Calculated properties

compound  symmetry  system  theory  computed band gap [eV]  observed
ε-InSe  P-6m2  +2.4% biaxial strain in the (0001) plane  r²SCANh  0.81  unstrained InSe (P-6m2): band gap = 1.31 eV (4 K, near-band-edge photoluminescence peak)
copper indium telluride (CuInTe2)  No. 8  -  DFT-PBEsol  0.00  CuInTe2 (I-42d): band gap = 0.95 eV
PbZnS2 (lead zinc sulfide)  No. 31  -  DFT-HSE06  2.29  -
1T-HfS2  P-3m1  at 2 GPa  rev-vdW-DF2  0.65  HfS2 (P-3m1): band gap = 2.06 eV (an indirect gap, at 20 K, by optical transmittance and thermoreflectance, on a single crystal)
KInS (potassium indium sulfide)  No. 11  +1% (001) biaxial strain  DFT-PBEsol  0.84  -
CsNaMg2As2 (cesium sodium magnesium arsenide)  No. 99  -  MN15  2.28  -
La3O4Br  P4/mmm  -  HISS  4.44  -
Ca2ZnCdSi2 (calcium zinc cadmium silicide)  No. 12  -  DFT-HSE06  0.00  -
YSc2InN4  I4/mmm  -1% uniaxial strain along [110]  DFT-HSE06  1.60  -
intermetallic FeRh2Pb  No. 139  -  DFT-HSE06  0.00  -
KNaCu2Br4 (potassium sodium copper bromide)  No. 23  -  GW (G0W0 from r²SCAN)  3.73  -
rock-salt CdS  Fm-3m  -1% biaxial strain in the (110) plane  rSCAN  0.50  unstrained CdS (P63mc): band gap = 2.4 eV (bulk)